First-principles data

Si2N2O (space group Cmc21), neutral Si interstitial, 40-atom cell, from the pure elements
functional: r2SCAN meta-GGA
ΔE$_{f}$: 5.95 eV

monoclinic BaMgF$_{2}$Cl$_{2}$ (space group Cm, monoclinic), O$_\text{Cl}$ center (site 2 of 4), site fraction 1/8
functional: PW91
total spin magnetic moment of the cell: 1 μB
largest on-site spin moment: 0.787 μB

marcasite-type NiSb$_{2}$
functional: PET-OMat-S (machine-learned potential)
formation energy: -0.19 eV/atom
measured: formation enthalpy = -74.1 kJ/mol (ε)

tetragonal SiS$_{2}$ (space group I$\bar{4}$2d, tetragonal), (110) facet, film thickness 12.0 Å
functional: r2SCAN meta-GGA
CBM depth below vacuum: 4.27 eV

tetragonal Mn$_{2}$Al$_{5}$ (space group P4/mbm, tetragonal)
functional: GGA-PBE
net magnetization: 0.55 μ_B/atom

NbW2Mo2 (space group Fmm2), (010) surface, 6.7 Å film
functional: PET-OMat-S (machine-learned potential)
specific surface energy: 2.89 J m⁻²

orthorhombic YTlBr$_{4}$ (space group Cmmm, orthorhombic), (010) facet, film thickness 20.9 Å
functional: PET-MAD-S 1.6 (machine-learned potential)
specific surface energy: 0.04 J m⁻²

CsTlI2 (10-10) (space group P-3m1, trigonal), 18.0 Å thin film
functional: GGA-PBE
specific surface energy: 0.08 J m⁻²

In2GaSbAs2 (space group P3m1), Cd substituting for Ga, 1 in 4
functional: PBE+D3(BJ)
remark: doubtful: it includes the strain energy of another functional's geometry
substitution energy: 0.86 eV

monoclinic ZrS$_{2}$ (space group P2$_{1}$/c, monoclinic), (010) facet, film thickness 12.7 Å
functional: GGA-PBE
remark: doubtful: it includes the strain energy of another functional's geometry
specific surface energy: 0.92 J m⁻²

trigonal CdZrCSe (space group P3m1, trigonal), (11$\bar{2}$0) facet, film thickness 8.0 Å
functional: DFT-LDA
valence band maximum below the vacuum level: 4.68 eV

NbMoS$_{4}$, isolated sheet
functional: GGA-PBE
average DOS within approximately ±0.4 eV of the Fermi level: 0.457 states/eV per atom

ordered In0.5Ga0.5AlO3 (space group Cm), Al-site Cd (6-fold site), on 1 of 6 sublattice sites
functional: GGA-PBE
total spin magnetic moment of the cell: 1 μB
largest on-site spin moment: 0.140 μB

trigonal TaSi$_{3}$C$_{4}$ (space group P3m1, trigonal)
functional: r2SCAN meta-GGA
remark: doubtful: it includes the strain energy of another functional's geometry
formation energy: -0.13 eV/atom

rocksalt BaSe, (001) facet, film thickness 13.1 Å
functional: GGA-PBEsol
CBM depth below vacuum: 2.49 eV
measured: BaSe (cubic, Fm-3m): electron affinity = 0.95 eV (298 K)

tetragonal LaFeSi (space group P4/nmm, tetragonal)
functional: GGA-PBE
unit-cell edge length a: 4.091 angstrom
cell length c: 7.226 angstrom
measured: a = 4.062, c = 7.179 Å (PbFCl type)

trigonal Zn$_{2}$SSe (space group P3m1, trigonal), As$_\text{S}$ center, +1% biaxial strain in the (0001) plane, 1/9 doping
functional: GGA-PBE
remark: doubtful
total spin magnetic moment of the cell: 0.228 μB
largest on-site spin moment: 0.034 μB

rhombohedral SnGeTe$_{2}$ (space group R3m, rhombohedral), Sb$_\text{Ge}$ center (site 1 of 2), site fraction 1/8
functional: GGA-PBEsol
substitution energy: 0.51 eV

cubic Co (space group Fm$\bar{3}$m, cubic), (001) facet, film thickness 13.9 Å
functional: GGA-PBEsol
average DOS within approximately ±0.2 eV of the Fermi level: 1.143 states/eV per atom
electron spin polarization in an energy window around E$_{F}$: -73.39 %
largest on-site spin moment: 1.840 μB

ZrReSi (space group P-62m), (10-10) surface, 12.0 Å film
functional: r2SCAN meta-GGA
E$_{vac}$ − E$_{F}$: 4.00 eV

NbP (space group I41md), (110) surface, 4.7 Å film
functional: GGA-PBEsol
specific surface energy: 2.31 J m⁻²

trigonal Cd$_{2}$SSe (space group P3m1, trigonal), (11$\bar{2}$0) facet, film thickness 8.6 Å
functional: GGA-PBE
CBM depth below vacuum: 4.30 eV

rocksalt LuSe (space group Fm$\bar{3}$m, cubic)
functional: PET-OMat-S (machine-learned potential)
average volume per atom: 22.4 A^3/atom
measured: volume = 21.67 Å³/atom (diffraction)

orthorhombic BN (space group Fmm2, orthorhombic), isolated sheet, 4-layer
functional: HSE06@PBE
theoretical minimum direct band gap: 5.447 eV
measured: BN (hexagonal (layered), P63/mmc): smallest direct gap = 6.42 eV (film, 300 K, photocurrent excitation spectroscopy)